First-principles data

- rhombohedral Pt in R-3m, no. 166, neutral V_Pt center, +2.4% biaxial (111) strain, 27-atom supercell, elemental reference states: LDA (remark: doubtful) E_form 1.13 eV [experiment: Pt (fcc, Fm-3m): vacancy formation energy 1.35 eV]
- orthorhombic SiO2 in Pna2_1, no. 33, neutral O_i center, supercell size: 24 atoms, chemical potential limit: O-rich: PW91 (remark: doubtful: it includes the strain energy of another functional's geometry) E_form 1.88 eV
- BiCuSeO in P4/nmm: HSE06 calculated bandgap energy 1.33 eV [experiment: band gap 0.82 eV (powder, infrared diffuse reflectance)]
- Ti2SnGeO8 in Immm, (001) surface, 9.8 Å film: PBE ionisation energy 7.11 eV
- zinc-blende AlP in F-43m, (110) surface, 11.7 Å film: PBE+D3(BJ) ionisation energy 5.72 eV
- dhcp Co, (0001)-oriented surface, d_slab = 6.1 Å: PBE surface energy 2.16 J m-2 [experiment: Co (phase not stated): mean surface energy 2.282 J/m² (high temperature, printed temperature unit doubtful)]
- L12 PdAu3 in Pm-3m, neutral Au vacancy, 32-atom cell: PBE (remark: doubtful) DOS near EF (about ±0.4 eV) 0.411 states/eV per atom
- HfZrO4, (001) film, about 8 Å thick ({101} on the underlying tetragonal axes), with Se for the outermost O: HSE06@PBE calculated bandgap energy 2.64 eV
- rhombohedral ordered Hf0.5Zr0.5C in R-3m, no. 166, (10-10)-oriented surface, d_slab = 4.8 Å: PBE surface energy 3.87 J m-2
- tetragonal Ba2RuNbO6 in P4/mmm, no. 123: r2SCAN net magnetization 0.12 Bohr magnetons per atom
- monoclinic Mg3ZnHg2O6 in C2, no. 5: PBEsol K0 113 GPa
- trigonal ordered GaTe0.5Se0.5 in P-3m1, no. 164, ultrathin sheet, 3 ML: PBE+D3(BJ) (remark: doubtful) ionisation energy 4.88 eV
- double perovskite Cs2AgInF6 in Fm-3m, (110) surface, 9.6 Å film: PET-MAD-S 1.6 (machine-learned potential) surface energy 0.40 J m-2
- tetragonal WGeSi in I4mm, no. 107, (110)-oriented surface, d_slab = 4.6 Å: PET-OMat-S (machine-learned potential) surface energy 1.72 J m-2
- AgInSe2 in P3m1, (11-20) surface, 6.4 Å film: LDA ionisation energy 5.45 eV
- Si, (001)-oriented surface, slab thickness 9.5 Å, H-passivated: WC E_vac − E_CBM 3.88 eV
- trigonal Si6CGe5 in P3m1, no. 156: PBEsol DOS near EF (about ±0.4 eV) 0.088 states/eV per atom
- monoclinic Fe3NiSb3As5 in Pm, no. 6: AM05 (remark: doubtful: it includes the strain energy of another functional's geometry) alloy formation enthalpy from the P2/m parent compounds Fe3NiSb8 and Fe3NiAs8 46.06 meV atom⁻¹
- rhombohedral InAg3O2 in R-3m, no. 166, Ni_In center, 1 of 4 replaced: PBE a 6.522 Å, c 9.297 Å, average distance from the dopant site to its 2 nearest neighbors 1.788 Å, volumetric strain based on volume per atom -5.162 %
- hexagonal TaWTe4 in P-6m2, no. 187: revTPSS (remark: doubtful: it includes the strain energy of another functional's geometry) formation enthalpy -0.21 eV/atom
- orthorhombic NaCd in Pmmn, no. 59: LDA cell volume per atom 22.2 Å³ per atom
- monoclinic CaGa4O7 in C2/c, no. 15, neutral V_Ga center (site 1 of 2), supercell of 24 atoms: LAK calculated maximum bandgap in the neighbourhood of the Fermi energy 1.495 eV, calculated energy separation between the highest filled and lowest empty states 0.751 eV
- orthorhombic TiTaN in Cmmm, no. 65, (100)-oriented surface, d_slab = 3.5 Å: PBEsol DOS near EF (about ±0.2 eV) 0.777 states/eV per atom
- BaFe2P2 in I4/mmm, (100) surface, 7.6 Å film: LDA (remark: doubtful) electron work function 4.16 eV
- MgPbSeTe in R3m, (11-20) surface, 6.4 Å film: r2SCAN calculated bandgap energy 1.00 eV
- CsRbPdCl6 in F-43m, neutral Rb vacancy, 36-atom cell, from the pure elements: PET-OMat-S (machine-learned potential) E_form 4.94 eV
- trigonal AuCuSn2 in P-3m1, no. 164: PBEsol (remark: doubtful: the average over energy may be far from the value at the Fermi level itself, and can even change the other way) DOS near EF (about ±0.4 eV) 0.334 states/eV per atom
- monoclinic NbAs2 in C2/m, no. 12, (100)-oriented surface, d_slab = 16.3 Å: PBE electron work function 4.62 eV
- tetragonal YScN2 in P4/mmm, no. 123, (110)-oriented surface, d_slab = 11.8 Å: PET-MAD-S 1.6 (machine-learned potential) surface energy 1.10 J m-2
- hexagonal LiY3S3Te2 in P-62m, no. 189: PBEsol (remark: doubtful) electron effective mass 2.23 m_0
- orthorhombic Ta3CN2 in Amm2, no. 38, (010)-oriented surface, d_slab = 4.5 Å: PBEsol DOS near EF (about ±0.2 eV) 0.956 states/eV per atom
- orthorhombic Si2ZrTiO8 in Pmm2, no. 25: MACE-MPA-0 (machine-learned potential) formation enthalpy -3.02 eV/atom